First-principles data

Formula; Space group; Case; Method; Volume per atom [Å^3/atom]; experiment
Al3AsP2; No. 44; -; PET-OMAD-S (machine-learned potential); 21.2; -
barium dicarbide (BaC2); No. 15; -; WC; 22.6; -
geikielite (magnesium titanium trioxide); No. 148; -; WC; 10.3; volume = 10.26 Å³/atom (diffraction)
GeSi2O6; C2; -1.6% uniaxial strain along [001]; PBEsol; 13.0; -